DFT results

According to DFT-PBE, tetragonal Cs₃RbPt₂Cl₁₂ (P-4m2, no. 115) has a total (electronic + ionic) dielectric constant of 6.5.
At the DFT-PBEsol level, β-germanium nitride shows a cell parameter a of 8.051 Å, a unit-cell parameter c of 3.082 Å, a density ρ of 5.259 g cm⁻³, a mean NN distance of 1.836 Å and a minimum interatomic distance of 1.834 Å. In experiments on Ge3N4 (P63/m), a = 8.038, c = 3.074 Å (powder). In experiments on Ge3N4 (phase not stated), the density is 5.25 g/cm³ (300 K).
According to DFT-PBE, a (110) film of YCu (about 7 Å thick, with Gd for the outermost Y) has a max. atomic spin moment ms of 6.851 μB.
At the revPBE level, an Ag atom occupying a Pt lattice site (AgPt) in L1₁-ordered PtCu (25% Ag substitution) shows an average DOS within approximately ±0.4 eV of the Fermi level of 0.462 states/eV per atom.